Computed values

[MACE-MPA-0 (machine-learned potential)] PtIn2 [I4/mcm]: arithmetic mean of the Voigt and Reuss shear moduli = 31.85 GPa, E_Hill = 85.16 GPa, elastic stiffness coefficient c11 = 134.2 GPa, elastic stiffness coefficient c12 = 75.59 GPa, elastic stiffness coefficient c13 = 53.45 GPa, elastic stiffness coefficient c33 = 150.5 GPa
[AM05] Ba2TlSbO6 [R-3]: lowest zone-center optical phonon frequency (negative if imaginary) = 36.25 cm⁻¹
[HLE16] Tl3NaS2 [P-4m2] (remark: doubtful): direction-averaged optical dielectric constant = 6.367, orientationally averaged refractive index in the long-wavelength limit = 2.523
[MACE-MPA-0 (machine-learned potential)] Lu₂N₂P [I4/mmm]: V/N = 17.5 Å³/atom
[MS2] ILaO₄Y₂ [P4/mmm]: computed band gap = 2.22 eV
[SevenNet-0 (machine-learned potential)] cesium silver cadmium sulfide (CsAgCdS₂) [I4̄m2]: E_form = -0.67 eV/atom
[PET-OMat-S (machine-learned potential)] Ti4AuC2As [P-6m2]: arithmetic mean of the Voigt and Reuss shear moduli = 68.37 GPa, E_Hill = 179.2 GPa, elastic stiffness coefficient c11 = 236.3 GPa, elastic stiffness coefficient c12 = 102.5 GPa, elastic stiffness coefficient c13 = 119.6 GPa, elastic stiffness coefficient c33 = 266.3 GPa
[hybrid DFT (HSE06)] rhombohedral BiAlO3 [R3c]: lattice constant a = 5.365 Å, c-axis lattice parameter = 13.36 Å, crystallographic density Dx = 8.495 g/cm^3, mean nearest-neighbour distance = 1.947 Å, shortest center-to-vertex distance in the O coordination polyhedron = 1.868 Å, longest O bond length in the first coordination shell = 1.982 Å; vs measured: a = 5.375, c = 13.391 Å (powder), density = 8.201 g/cm³ (perovskite, from unit-cell volume)